In the lab, unstrained Si (Fd-3m) shows a volume of 20.02 Å³/atom (300 K, diffraction). bct Si (space group I4/mmm, #139) (uniaxial strain ε = +0.75% along [001]) was studied in SCC-DFTB (tight binding), where its V/N equals 22 Å³ per atom.

Within HSE06, In3Al2Sb3As2 (space group R3m) (at 1.5 GPa) is found to have a V/N of 29 Å³ per atom.